| Formula | Symmetry | Case | Method | Remark | Result | measured |
|---|---|---|---|---|---|---|
| Mg2ZrO4 | #55 | - | r²SCAN-L | - | computed direct band gap 3.960 eV | - |
| calcium monoaluminate | #11 | - | optB86b-vdW | - | computed band gap E_g 5.15 eV | - |
| pyrite-type platinum diantimonide | #205 | ε_biax = -2.25% in the (001) plane | LDA | without LO-TO splitting | top zone-centre optical mode 213 cm⁻¹ | unstrained PtSb2 (Pa-3): highest zone-centre phonon = 202 cm⁻¹ (single crystal, 295 K, far-infrared reflectivity) |
| Au2Ga2SeS3 | #8 | - | r²SCAN | - | static dielectric constant ε_0 9.0 | - |
| FePd2Cu | P4/mmm | +1.5% uniaxial strain along [001], other dimensions held | EAM (force field) | - | lowest zone-centre optic mode frequency (negative when imaginary) 96.08 cm⁻¹ | - |
| BaCaNi | #11 | under uniaxial strain of -1% in the [100] direction | PBEsol | - | computed band gap E_g 0.00 eV | - |
| HfSn3S3Se5 | P3m1 | - | MGGAC | - | computed direct band gap 1.649 eV | - |
| Sn3Pb3Si2 | #156 | - | PBEsol | without LO-TO splitting | top zone-centre optical mode 401 cm⁻¹ | - |
| MgLa2Al | Fm-3m | - | r²SCAN | - | D_calc 4.670 g/cm3; average distance from each atom to its closest neighbor 3.362 Å; a 7.764 Å; avg. NN distance at the La site (8 neighbors) 3.362 Å | - |
| BaSrScTaO6 | Cm | - | LDA | doubtful | orientationally averaged effective hole mass (harmonic average) 1.766 m_e | - |
| Li2CdSiS2Te2 | Fmm2 | - | PBEsol | - | average volume per atom 24.5 Å^3/atom | - |
| KIrS2 | #164 | - | MS1 | - | electron band mass 0.46 m_e | - |